- oldhamite (CaS): DFT (PBEsol) top Γ-point phonon frequency ν_max with the long-range dipole-dipole (LO-TO) correction 344 1/cm, ωLO(Γ) 344 1/cm; vs observed: zone-centre LO phonon = 342 cm⁻¹
- chalcopyrite LiGaTe2: optB86b-vdW cell parameter a 6.352 angstrom, lattice constant c 11.876 angstrom; vs observed: a = 6.338, c = 11.701 Å (chalcopyrite, 300 K, powder XRD)
- Pt2Al3 (space group P-3m1): rVV10 cell parameter a 4.264 angstrom, lattice constant c 5.290 angstrom; vs observed: a = 4.207, c = 5.173 Å (Ni2Al3 type, powder XRD with LaB6 standard)
- Th3P4-type La3S4: optB86b-vdW C33 131 GPa, C44 34.1 GPa, C66 34.1 GPa
- RbCu2VS4 (space group Ama2): r²SCAN0 calculated VBM–CBM gap 3.07 eV; vs observed: band gap = 1.45 eV (optical measurement)
- YbAl2 (space group Fd-3m): DFT (LDA) formation enthalpy -0.46 eV per atom
- rock-salt EuSe (space group Fm-3m): PET-OMat, harmonic, on a structure that the potential relaxed and DFT didn't zone-center TO phonon frequency 129 1/cm; vs observed: zone-centre TO phonon = 134 cm⁻¹ (cubic, 2 K, IR measurement)
- GdPd3 (space group Pm-3m): HSE06+D3 formation enthalpy -1.04 eV per atom; vs observed: formation enthalpy = -319 kJ/mol (powder, direct synthesis calorimetry)
- xenotime YPO4 (space group I4_1/amd): vdW-DF2 (remark: without LO-TO splitting) highest Γ-point phonon frequency 961 1/cm; vs observed: highest zone-centre phonon = 1056 cm⁻¹ (295 K, micro-Raman)
- cubic SiB6: BEEF-vdW mean atomic volume 10.1 Å³/atom; vs observed: volume = 10.06 Å³/atom (diffraction)
- alpha-V2O5 (space group Pmmn): revPBE+D3 formation enthalpy -2.09 eV per atom; vs observed: formation enthalpy = -1551 kJ/mol (powder, 298 K, standard enthalpy quoted from the CRC Handbook)
- TlAgTe2 (space group I-4m2): r²SCAN-L formation enthalpy -0.06 eV per atom; vs observed: formation enthalpy = -62.1 kJ/mol (298 K, EMF)
- GdFeO3 perovskite: revPBE+D3 (remark: the highest polar mode's) zone-center TO phonon frequency 514 1/cm
- Cd4P2I3 (space group Pbca), r2SCAN+rVV10 optimized structure: LC-ωPBE calculated VBM–CBM gap 7.08 eV
- Cs2AgBiCl6 double perovskite (space group Fm-3m): HSE06+D3 cell parameter a 10.710 angstrom; vs observed: a = 10.775 Å (powder X-ray diffraction at room temperature)
- 2H-MoSe2: r²SCAN0 mean atomic volume 21.3 Å³/atom
- Ti4O7 (space group P-1): revPBE (remark: in its own antiferromagnetic order) net magnetization 0.00 Bohr magnetons per atom
- OsO4 (space group C2/c): optB88-vdW mean atomic volume 15.8 Å³/atom; vs observed: OsO4 (C2): volume = 16.43 Å³/atom (diffraction)
- wurtz-stannite Cu2MgSiS4: r²SCAN+rVV10 atomization energy per atom 4.25 eV per atom
- Zr2Ga (space group I4/mcm): PBE0 net magnetization 0.00 Bohr magnetons per atom
- zircon-type HoVO4: DFT (r2SCAN) cell parameter a 7.090 angstrom, lattice constant c 6.250 angstrom; vs observed: a = 7.06, c = 6.25 Å (diffraction)
- BiCuOSe (space group P4/nmm): vdW-DF2 longitudinal acoustic velocity (vL) 3.22 km s⁻¹, shear-wave speed 1.41 km s⁻¹, Debye temp. 166 K; vs observed: longitudinal speed of sound = 3290 m/s, transverse speed of sound = 1900 m/s, Debye temperature = 243 K (298 K, from elastic constants)
- PtSe2 (space group P-3m1): HSEsol (remark: the highest of several in any direction) ωLO(Γ) 245 1/cm
- defect chalcopyrite HgGa2Se4: optB86b-vdW calculated minimum vertical gap between the valence and conduction bands 0.84 eV; vs observed: smallest direct gap = 1.95 eV (thiogallate, 300 K, optical)
- cubic BaF2 (space group Fm-3m): SCAN G (polycrystalline average) 25.0 GPa, tensile modulus (isotropic) 66.2 GPa, orientation-averaged Poisson's ratio 0.322, C11 94.4 GPa, C12 46.0 GPa, C13 46.0 GPa; vs observed: shear modulus = 25.5 GPa (298 K, Hill average of single-crystal elastic constants, ultrasonic), Young's modulus = 65 GPa (cubic, polycrystal, 293 K), Poisson's ratio = 0.31 (cubic, polycrystal, 293 K), C11 = 90 GPa (300 K), C12 = 41.6 GPa (C1, single crystal, 300 K)
- ilmenite-type MgTiO3: DFT (PBE) (remark: the highest polar mode's) zone-center TO phonon frequency 685 1/cm
- GaBr3 (space group P2_1/c): LAK calculated minimum vertical gap between the valence and conduction bands 3.81 eV
- orthorhombic YFeO3 (space group Pnma): r²SCANh mean atomic volume 11.2 Å³/atom; vs observed: volume = 11.19 Å³/atom (diffraction)
- double perovskite Sr2YTaO6: BLYP cell parameter a 5.890 angstrom, lattice constant b 5.984 angstrom, lattice constant c 10.225 angstrom, crystallographic angle β 124.99 deg
- Cs2Cd3Te4 (space group Ibam), r2SCAN+rVV10 optimized structure: HSE06 with spin-orbit coupling calculated VBM–CBM gap 2.24 eV; vs observed: band gap = 2.45 eV (single crystal, direct, undoped)
- NH4Cl phase III: DFT (PBE) bulk elastic modulus 22 GPa; vs observed: NH4Cl (solid, Pm-3m): bulk modulus = 19.7 GPa
- alpha-GeSe (space group Pnma): r²SCAN0 formation enthalpy -0.19 eV per atom; vs observed: formation enthalpy = -50.3 kJ/mol (298.15 K, fluorine combustion calorimetry)